DFT results

Formula, Space group, System, Method, Remark, Result, lab value
MoCu2Br6, -, "point defect Cl_{Br} in a sheet, site fraction 1/24", HSE06, -, computed widest gap in the density of states around E_F 0.701 eV; computed energy separation between the highest filled and lowest empty states 0.618 eV; cell spin magnetic moment 8 μ_B; maximum atom-resolved spin moment 1.689 μ_B, -
Hg3SSeTe, "Imm2, no. 44", -, r2SCAN0, -, computed widest gap in the density of states around E_F 0.636 eV; computed energy separation between the highest filled and lowest empty states 0.636 eV, -
PbSrTeO6, "P312, no. 149", "point defect Te_{i}[0], cell size N_atoms = 27", GW (G0W0 from PBEsol), -, computed widest gap in the density of states around E_F 2.653 eV; computed energy separation between the highest filled and lowest empty states 2.653 eV, -
calcium carbonate-IIIb, -, "point defect V_{O}[0] (site 4 of 6), cell size N_atoms = 40", DD-r2SCANH, -, computed widest gap in the density of states around E_F 6.954 eV; computed energy separation between the highest filled and lowest empty states 6.954 eV, -
ordered CdSe0.375Te0.625, "Cm, no. 8", "point defect Bi_{Te} (site 2 of 3), site fraction 1/10", r²SCAN, -, computed widest gap in the density of states around E_F 0.455 eV; computed energy separation between the highest filled and lowest empty states 0.000 eV, -
B4PAsSb2, R3m, "Te substituting for As, 1 in 4", HSE06, -, computed widest gap in the density of states around E_F 1.044 eV; computed energy separation between the highest filled and lowest empty states 0.000 eV, -
eulytite (bismuth orthosilicate), -, "point defect Pd_{Si}, site fraction 1/6", DD-PBE0, doubtful, computed widest gap in the density of states around E_F 2.268 eV, "undoped Bi4Si3O12 (I-43d): optical gap = 4.35 eV (single crystal, transmission cut-off wavelength)"
Mo3MgS4, "P-1, no. 2", "point defect Se_{S} (site 3 of 4), site fraction 1/16", r2SCAN0+SOC, -, computed widest gap in the density of states around E_F 2.840 eV; computed energy separation between the highest filled and lowest empty states 2.840 eV, -